At the PBE level, trigonal GaAl2N3 (P3m1) (+3% uniaxial strain along [0001], other dimensions held) shows a calculated lowest direct bandgap of 2.417 eV. Measurements on GaAl2N3 (alloy, P63mc) find a band gap of 4.87 eV (film, optical transmittance and reflectance).

At the HSE06 level, MgIn2SiO6 (P-6m2) shows a calculated lowest direct bandgap of 1.802 eV.